{"formula": "Hf3Tc2In", "sg": "P4/mmm", "xc": "DFT-r2SCAN", "V/N [Å³/atom]": 19}
{"formula": "InSe₃", "sg": "P1, no. 1", "xc": "DFT-HSE06", "calculated bandgap energy [eV]": 1.4}
{"formula": "lautite (CuAsS)", "sg": "Pnma, no. 62", "case": "(301) slab", "xc": "DFT-PBEsol", "work function [eV]": 5.0}
{"formula": "La2Al2Sn", "sg": "P4/mbm", "case": "(201) surface", "xc": "DFT-r2SCAN", "remark": "on (201), with the saddle 0.06 eV below the gas", "ΔE‡_diss from NH₃(g) (r²SCAN) [eV]": 0.00}
{"formula": "LaPt12B6", "sg": "Cmc21", "xc": "DFT-r2SCAN", "magnetic moment per atom [μB per atom]": 0.0}
{"formula": "Dy₅Cd", "sg": "C2/m, no. 12", "xc": "DFT-r2SCAN", "remark": "4f moments left out; the magnetic order is undecided", "magnetic moment per atom [μB per atom]": 0.1}
{"formula": "Ba₇Cu₂₄MgO₃₂", "sg": "Cm, no. 8", "xc": "r2SCAN+U", "calculated bandgap energy [eV]": 1.2}
{"formula": "Zr₅Al₃", "sg": "P6₃/mcm, no. 193", "xc": "r2SCAN+rVV10", "calculated bandgap energy [eV]": 0.0}
{"formula": "PdSe2", "sg": "C2/c", "lab value": "PdSe2 (Pbca): band gap = 0.4 eV (thermal gap)", "xc": "DFT-HSE06", "calculated bandgap energy [eV]": 0.7}
{"formula": "La₆BiS₄", "sg": "Cmcm, no. 63", "xc": "r2SCAN+rVV10", "magnetic moment per atom [μB per atom]": 0.0}
{"formula": "HgCdO₂", "sg": "C2/m, no. 12", "xc": "HSE06+D3", "magnetic moment per atom [μB per atom]": 0.0}
{"formula": "SnGe₇Te₈", "sg": "R3m, no. 160", "case": "V_Te", "xc": "the study of a defect in DD-RSH-CAM (with r2SCAN+rVV10's lattice and size correction)", "energy distance from the anion vacancy's deepest charge transition level to the closer band edge with the DD-RSH-CAM hybrid functional [eV]": 0.18}
{"formula": "Hf₆CN₂", "sg": "P3̄1m, no. 162", "xc": "DFT-r2SCAN", "bulk modulus [GPa]": 169}
{"formula": "Zr₅Ge₃C", "sg": "P6₃/mcm, no. 193", "case": "(0001) slab", "xc": "DFT-r2SCAN", "specific surface energy [J/m²]": 1.9}
{"formula": "fergusonite LuNbO4", "sg": "C2/c", "xc": "an optimally tuned hybrid with spin-orbit coupling", "calculated bandgap energy [eV]": 5.9}
{"formula": "Cu₂GeTeS₂", "sg": "Imm2, no. 44", "xc": "DFT-HSE06", "calculated Eg (direct) [eV]": 1.22, "calculated Eg^SOC [eV]": 1.00}
{"formula": "Ca₃CoMnO₆", "sg": "R3̄c, no. 167", "case": "(112̄3) slab", "xc": "DFT-r2SCAN", "remark": "may be polar", "specific surface energy [J/m²]": 1.4}
{"formula": "TlZnAsO₄", "sg": "P2₁, no. 4", "xc": "DFT-HSE06", "calculated bandgap energy [eV]": 4.5}
{"formula": "Cu2GaAlTe4", "sg": "I-4", "xc": "HSE06 with spin-orbit coupling where it matters, at 300 K", "hole density-of-states effective mass (HSE06) [m_0]": 0.47}
{"formula": "RbAsF6", "sg": "R-3", "xc": "DFT-HSE06", "calculated bandgap energy [eV]": 8.3}
{"formula": "GdCrTeO₆", "sg": "P3̄1c, no. 163", "xc": "r2SCAN+U", "maximum local magnetic moment [μ_B]": 6.88, "magnetization [T]": 0.00, "min(E_non-FM) − EFM [meV per magnetic atom]": -3}
{"formula": "PtGeS", "sg": "Pca21", "xc": "HSE06 with spin-orbit coupling", "ΔEg (smallest vertical gap minus band gap, HSE06 with SOC) [eV]": 0.56, "HSE06 band gap reduction due to spin-orbit coupling [eV]": -0.01}
{"formula": "Sc5ZrC4", "sg": "C2/m", "xc": "DFT-r2SCAN", "remark": "the magnetic order is undecided", "maximum local magnetic moment [μ_B]": 0.08, "magnetization [T]": 0.07, "magnitude of the spin polarisation of the Fermi-level density of states [%]": 30}
{"formula": "WC-type osmium monoboride", "case": "(101̄0) slab", "xc": "RPBE", "RPBE-calculated nitrogen adsorption energy ΔE_N* [eV]": -0.68}
{"formula": "ZrTi2N", "sg": "P63/mmc", "case": "(10-10) surface", "xc": "DFT-r2SCAN", "specific surface energy [J/m²]": 1.9}
{"formula": "BaAgTeF", "sg": "P4/nmm, no. 129", "xc": "the study of doping limits (r2SCAN+rVV10, against HSE06's band edges)", "n-type doping limit (E_CBM − EF) [eV]": 1.409}
{"formula": "TbFe₂GeN", "sg": "Cmcm, no. 63", "case": "V_N×", "xc": "DFT-r2SCAN", "remark": "4f moments left out", "total magnetic moment change ΔM upon vacancy formation [μ_B]": 0.00}
{"formula": "Ni2Ga3Ge", "sg": "R3m", "xc": "DFT-r2SCAN", "calculated bandgap energy [eV]": 0.0}
{"formula": "orthorhombic barium disilicide", "case": "(010) slab", "lab value": "BaSi2 (Pnma): electron affinity = 3.2 eV (film)", "xc": "DD-RSH-CAM, as a correction to r2SCAN", "E_vac − E_VBM (DD-RSH-CAM) [eV]": 4.08, "depth of the DD-RSH-CAM conduction band minimum below the vacuum level [eV]": 2.81}
{"formula": "delafossite cuprous aluminate", "sg": "R3̄m, no. 166", "xc": "DFT-HSE06", "ΔEf [eV atom⁻¹]": -2.2}
{"formula": "MgFeGe2O6", "sg": "C2/c", "xc": "r2SCAN+U", "bulk modulus [GPa]": 132}
{"formula": "Y₄PtCu₃", "sg": "Pmm2, no. 25", "xc": "DFT-r2SCAN", "G [GPa]": 23, "Young's modulus [GPa]": 63}